Simulation summary

cubic FeSc3O (space group Pm-3m) was studied in LDA, where its V/N equals 15.0 A^3/atom.
KAu2PSe4 (space group I222) (at 6 GPa) was studied in HSE06, where its V/N equals 23.6 A^3/atom.
PbSn2Se3 (space group C2/m) was studied in r²SCAN, where its V/N equals 27.9 A^3/atom.
Within PBEsol, Ti2NbAu (space group P4/mmm) is found to have a V/N of 16.5 A^3/atom.
trigonal PbAlO3 (space group P-31m) (+1% uniaxial strain along [11-20]) was studied in PBEsol, where its V/N equals 15.1 A^3/atom.
Within PBEsol, monoclinic BiZr4As3Se4 (space group Cm) is found to have a V/N of 20.9 A^3/atom.
Within PET-OMAD-S (machine-learned potential), RbN3 (space group R-3m) is found to have a V/N of 23.1 A^3/atom.
Within vdW-DF, Ba3SrCd2S6 (space group Cm) is found to have a V/N of 29.8 A^3/atom.
orthorhombic TaZrSi2 (space group Pmc21) was studied in PET-OMat-S (machine-learned potential), where its V/N equals 16.4 A^3/atom.
CaCu2SiS4 (space group I-42m) (+0.8% uniaxial strain along [100]) was studied in BLYP, where its V/N equals 21.4 A^3/atom.
Within PET-OMAD-S (machine-learned potential), galena (PbS) (space group Fm-3m) is found to have a V/N of 25.7 A^3/atom. Measurements on it find a volume of 26.06 Å³/atom (250 K, diffraction).
MoPt2-type Pt2W was studied in PBEsol, where its V/N equals 15.0 A^3/atom.
Within r²SCAN, tetragonal In4BiCu (space group P4/mmm) is found to have a V/N of 26.3 A^3/atom.
Within EAM (force field), NiAg8 (space group I4/mmm) is found to have a V/N of 16.6 A^3/atom.
Within MACE-MPA-0 (machine-learned potential), A15 AuTa3 (space group Pm-3n) (-0.5% uniaxial strain along [001]) is found to have a V/N of 17.3 A^3/atom. Experimentally, unstrained AuTa3 (Pm-3n) has a volume of 17.78 Å³/atom (diffraction).
Within SevenNet-0 (machine-learned potential), tetragonal Zn2ZrTi (space group P4/mmm) is found to have a V/N of 17.1 A^3/atom.
Within LDA, monoclinic GaInS2Se (space group Cm) is found to have a V/N of 23.4 A^3/atom.
Within PET-OMat-S (machine-learned potential), orthorhombic Ga2In2As3Sb (space group Cmm2) is found to have a V/N of 28.3 A^3/atom.
Ga4InAl2N7 (space group R3m) was studied in PBEsol, where its V/N equals 9.5 A^3/atom.
Within HSE06, spinel In2CdO4 (space group Fd-3m) (+1% uniaxial strain along [001]) is found to have a V/N of 13.9 A^3/atom. Experiment gives unstrained In2CdO4 (Fd-3m) a volume of 13.75 Å³/atom (diffraction).
cubic Zn4TaZr (space group F-43m) was studied in PBEsol, where its V/N equals 15.2 A^3/atom.
hexagonal NaRb2P (space group P63/mmc) (-1.5% biaxial strain in the (0001) plane) was studied in rSCAN, where its V/N equals 33.3 A^3/atom.
Within r2SCAN+D3(BJ)-ATM, rhombohedral Lu2TeS (space group R3m) is found to have a V/N of 22.7 A^3/atom.
SrCaNCl (space group R3m) was studied in PET-MAD-S 1.6 (machine-learned potential), where its V/N equals 21.1 A^3/atom.